[RPBE + Boltzmann transport with electron-phonon scattering] WC-type NbN (remark: the same calculation in r2SCAN missed its lab check): a-axis phonon-limited resistivity at 295 K = 34.5 micro-ohm cm, phonon-limited electrical resistivity along c at 295 K = 48.2 micro-ohm cm, phonon-limited electrical resistivity at 295 K from the direction-averaged conductivity = 38.1 micro-ohm cm, phonon-limited electron mean free path at 295 K, calculated as ρλ divided by the phonon-limited resistivity = 18.1 nm
[transition-state theory with Eckart tunneling on ωB97M-V//ωB97X-D3(BJ)] gas-phase reaction Mo(N(CH3)2)4 + SiH3OH → Mo(N(CH3)2)3(OSiH3) + HN(CH3)2, second reactant: a molecular model of a lone silanol, in its smallest model; surface modeled: silica (remark: not checked against measurements; overstated, as the saddle lies below the reactants): log10 k_HPL at 100 °C (k in cm³/molecule/s) = -13.1, log10 k_HPL at 200 °C (k in cm³/molecule/s) = -13.5, log10 k_HPL at 300 °C (k in cm³/molecule/s) = -13.7, log10 k_HPL at 400 °C (k in cm³/molecule/s) = -13.8
[r2SCAN+rVV10] amorphous SiO₂ with 4.1 OH/nm², reaction O-[C4H12NSi]* + Hf(NMe2)4 → O-Hf(NMe2)3* + [C4H12NSi]NMe2 (Hf(NMe2)4 = tetrakis(dimethylamido)hafnium) at a full inhibitor layer of bis(dimethylamino)dimethylsilane (bound by SiMe2(NMe2)2 + H* → SiC4H12N* + C2H7N; 2.1 per nm²), less one molecule per cell,, A = 1.45 nm² per cell (remark: one patch of a glass that a learned potential made; the reference layer relaxed to a lower form; the slab has a lower form): Bader charge of the reacting O atom at the transition state = -1.68 e, Bader charge of the reacting Si atom at the transition state = 3.06 e, Bader charge of the reacting Hf atom at the transition state = 2.42 e, Bader charge of the reacting N atom at the transition state = -1.27 e
[TASK on r2SCAN geometries] Ge:In (Fd-3m, [In] = 8.1×10²⁰ cm⁻³, 1.85% of Ge sites), non-SOC calculation, ordered array of neutral impurities, host at its undoped r2SCAN lattice constants, conduction band edge defined at L (remark: not checked against measurements): E_VBM − EF of the pure host at equal hole concentration with a homogeneous compensating background charge = 0.400 eV
[r2SCAN+rVV10] charge-compensated Al/Gd co-doped polar orthorhombic ZrO₂ (Pca2_1) with Al on 3.12% and Gd on 3.12% of cation sites and vacancies on 1.56% of O sites, zero stress, single Zr₃₀AlGdO₆₃ SQS, single domain, axis 1 ∥ long axis, axis 3 ∥ P (fluorite reference): clamped-ion term e33^(0) = 0.60 C/m², e33 − e33^(0), with e33^(0) the clamped-ion term = -2.27 C/m², C33 (clamped-ion) = 421 GPa
[DFT (PBEsol)] (Ca, Ge)-codoped w-GaN with Ca on 25% and Ge on 25% of cation sites, cell and ions relaxed to zero stress, single Ga₂₄Ca₁₂Ge₁₂N₄₈ SQS cell (remark: not checked against measurements): static dielectric constant perpendicular to c at fixed strain = 12.29, low-frequency dielectric constant for E ∥ c, clamped cell = 12.91
[optB88-vdW//rev-vdW-DF2] CH₃C(a) → CH₂C(a) + H(a) on the Ir(211) facet (remark: not checked against measurements): reaction energy at infinite separation of the adsorbed species = -0.09 eV
[CCSD(T)//PBE0-D3(BJ)] gas-phase reaction Ti(OEt)4 + H2 → TiH(OEt)3 + EtOH (remark: not checked against measurements): ΔH_rxn at 298 K = 142.3 kJ/mol
[r2SCAN+rVV10] Si(100)-(2×1) surface with every surface dimer terminated by one H per atom, etch step (*Si)2(*SiH)SiH + H(g) → (*Si)2SiH2 + *SiH (H• breaking the Si-Si dimer bond; doped with As; As in place of a subsurface Si, two bonds from the site), surface area of 1.18 nm² per cell: length of the newly formed Si-H bond in the product = 1.50 angstrom
[r2SCAN + harmonic transition-state theory] a regular Si-Si bond near the interface of Si4O5N2 on Si(001), 0.1 Å into the amorphous Si4O5N2 from interface 2, total charge 0, reaction: Si-Si + HF → Si-F + H-Si (remark: one path at one site in one model; only H's modes are counted; no tunnelling; not checked against measurements): reverse H/D kinetic isotope effect at 125 °C = 2.6, reverse H/D kinetic isotope effect at 400 °C = 1.9
[B2GP-PLYP-D3(BJ)//ωB97X-D3(BJ)] gas-phase dissociative ionization e⁻ + SeH(NEtMe) → SeH⁺ + NEtMe + 2 e⁻ (remark: not checked against measurements): thermodynamic energy threshold E_thr at 0 K = 11.70 eV
[transition-state theory on rev-vdW-DF2//r2SCAN+rVV10] amorphous Si₃N₄ with 4.3 NH₂ and 4.3 NH per 100 Å² of surface, reaction N-H* + MoO2Cl2 → N-MoO2Cl* + HCl at a full inhibitor layer of methanesulfonic acid (bound by MeSO3H + NH2* → CH3SO3* + NH3; 3.4 per nm²), 1.16 nm² slab cell, gas phase at 10 Pa (remark: not checked against measurements; its edge-sharing tetrahedra may be unusually reactive; one patch of a glass that a learned potential made; the slab has a lower form; with estimated vibrations): Arrhenius activation energy Ea with the adsorbed state as initial state, T = 400 °C = 1.76 eV, log10 of the surface reaction rate constant relative to the adsorbed state, k in s⁻¹, T = 400 °C = 0.1, log10(k_−1/s⁻¹) for the reverse step at 400 °C = 5.7, base-10 logarithm of the reactive sticking coefficient, 400 °C = -13.3
[r2SCAN meta-GGA] silicon impurity at the Σ5 (310)[001] symmetric tilt boundary in fcc aluminum, on Al sites, solute coverage 3.96 atoms/nm²: minimum Si-Al distance = 2.50 angstrom, additional expansion perpendicular to the boundary plane vs. the clean boundary = -0.13 angstrom
[HSE06 on r2SCAN geometries] amorphous Ga₂O₃ (a-Ga₂O₃), O atom (bonded to 3 Ga at 1.83 to 2.11 Å), pristine structure from quench run 2 (remark: such values missed their lab check; a learned potential made the glass): ¹⁷O quadrupolar coupling constant C_Q = -4.14 MHz
[optB88-vdW//rev-vdW-DF2] atomic O coadsorbed with 1.7 preadsorbed C₆H₆ per nm² on Mo(110), in-plane cell area 1.75 nm² (remark: the same calculation in rev-vdW-DF2 missed its lab check on clean surfaces; the clean surface's cell may differ in width): coverage-induced change in adsorption energy from the clean surface (positive if weaker) = -0.04 eV
[r2SCAN-D4//ωB97X-D3(BJ)] electron-induced heterolytic cleavage BiH₃ → BiH₂⁺ + H⁻ in the gas phase (remark: not checked against measurements): thermodynamic energy threshold E_thr at 0 K = 10.12 eV
[r2SCAN+rVV10] dicobalt hexacarbonyl tert-butylacetylene adsorbed on a free monolayer of h-BN, undissociated, 0.74 molecules/nm² (remark: not checked against measurements): adsorption energy, defined as E(adsorbate/surface) − E(surface) − E(free adsorbate) = -0.72 eV
[r2SCAN-D4//ωB97X-D3(BJ)] gas-phase electron-impact dissociative ionization e + AlCl₂(NH₃) → AlCl₂⁺ + NH₃ + 2e (remark: not checked against measurements): thermodynamic energy threshold E_thr at 0 K = 9.16 eV
[r2SCAN with semicore states] amorphous InGaZnO₄ with a low mass density of 5.53 g cm⁻³, O atom (bonded to 2 In and 1 Ga at 1.83 to 2.16 Å), pristine structure from quench run 3 (remark: such values missed their lab check; a learned potential made the glass): ¹⁷O quadrupolar coupling constant C_Q = 5.69 MHz
[LDA on r2SCAN geometries] BAs (F-43m, #216), CTB on (111), rotation twin, hole density of 2×10²⁰ /cm³ in the valence band (remark: not checked against measurements): fault energy per unit area = -1.7 mJ/m²
[r2SCAN meta-GGA] Ag₂CaGe₂ (I4/mmm, #139): unit-cell edge length a = 4.3172 angstrom, lattice constant c = 10.9248 angstrom [experimental value: a = 4.33, c = 10.93 Å (diffraction)]
[r2SCAN with HSE06 band edges] ZrHfO₄ (Cmmm, #65), P at an interstitial site (Pᵢ), growth conditions chosen to minimise the dopant's formation energy, P chemical potential 0 eV referenced to the element (remark: a lower state may be missing; an unsure finite-size correction; not checked against measurements): formation energy at the VBM for charge state +5 = -11.85 eV
[CCSD(T)//PBE0-D3(BJ)] the gas-phase reaction Hf(NMe2)3(OMe) → HfH(NMe2)3 + HCHO (remark: not checked against measurements; the saddle lies below the separated products): ΔH‡ (298 K), one step = 241.2 kJ/mol
[HSE06-D3//r2SCAN+rVV10] aniline adsorbed on bare α-Al2O3(0001), coverage 0.73 per nm², intact: adsorption energy, defined as E(adsorbate/surface) − E(surface) − E(free adsorbate) = -2.39 eV